According to r²SCAN, Ru47Re8Ca [#187] has a bulk modulus of 329 GPa.

In experiments on GeTe0.5Se0.5 (alloy, R3m), the bulk modulus is 43 GPa (synchrotron powder XRD in a diamond anvil cell). According to r2SCAN+rVV10, ordered GeTe0.5Se0.5 [#26] has a bulk modulus of 27 GPa.

At the r2SCAN+rVV10 level, ordered RbSe0.25S0.75 [#157] shows a bulk modulus of 19 GPa.

According to r²SCAN, Al2Ru2Sr2B [#139] has a bulk modulus of 49 GPa.